h-BN [#194] | GFN1-xTB (tight binding) | shear modulus (Hill average) 79.81 GPa | Young's modulus (Hill average) 197.9 GPa | elastic constant C11 844.1 GPa | elastic constant C12 240.2 GPa | elastic constant C13 1.28 GPa | elastic constant C33 10.75 GPa [measured: Young's modulus 84 GPa (hexagonal, ceramic, hot-pressed, parallel direction), C11 811 GPa (hexagonal layered, inelastic x-ray scattering), C12 150 GPa (hexagonal, pyrolytic), C33 35.6 GPa (hexagonal); BN (cubic (c-BN), F-43m): shear modulus 405 GPa]
Mn3Ge [Pm-3m], on the lattice of Ni3Ge | SCAN | density of states within about 0.2 eV of the Fermi level 0.907 states/eV per atom | spin polarisation near the Fermi level 28.83 % | largest spin moment on one atom 1.885 μB [measured: unstrained Mn3Ge (D0_19, P63/mmc): ordered moment 2.4 μB (for Mn, 77 K, composition Mn3.4Ge)]
ordered Sn0.5Ge1.5SiN4 [#5] | PET-MAD-S 1.6 (machine-learned potential) | lowest optical phonon at the zone centre (negative if imaginary) 131.8 cm⁻¹
ordered InP0.2As0.8 [#82], (001)-plane biaxial strain: +1% | PBEsol | strain normal to the (001) plane -1.168 %
ordered Na0.5Li0.5NbO3 [#146], under uniaxial strain of -2% in the [0001] direction | PBEsol | mean transverse strain 0.524 %
InAlP2 [P3m1] | PBEsol | calculated band gap 1.37 eV [measured: In0.5Al0.5P (zincblende random alloy, F-43m): smallest direct gap 2.6 eV (film, low-temperature optical absorption)]
CuGaAl [Fmmm], +3% biaxial strain in the (001) plane | PBE | density of states within about 0.2 eV of the Fermi level 0.350 states/eV per atom
Pb2HgTe3 [#71] | LDA (remark: doubtful) | density of states within about 0.2 eV of the Fermi level 0.278 states/eV per atom
La2O3 [#164], (10-10)-plane biaxial strain: +2.4% | LDA | energy relative to the unstrained cell 6.859 meV/atom | mean in-plane stress, positive in tension 2.982 GPa
Ge3SiO8 [P2/m], +1.6% biaxial strain in the (010) plane | rigid-ion Morse (force field) | volume 9.3 Å³/atom
ordered SrHf0.5Ti0.5O3 [#123], at a pressure of 3 GPa | PBEsol | lattice constant a 5.610 Å | lattice constant c 3.997 Å | density 6.568 g/cm³ | mean distance to the nearest neighbour 2.126 Å | shortest distance from O to its first shell of neighbours 1.930 Å | longest distance from O to its first shell of neighbours 2.037 Å
Fe3Se4 [#12] | WC | density of states at the Fermi level 0.836 states/eV per atom | spin polarisation near the Fermi level -28.51 % | largest spin moment on one atom 1.547 μB [measured: ordered moment 2.27 μB (monoclinic, pseudo NiAs type, powder, for Fe, 4.2 K, Fe(2) site, 4(i), neutron diffraction)]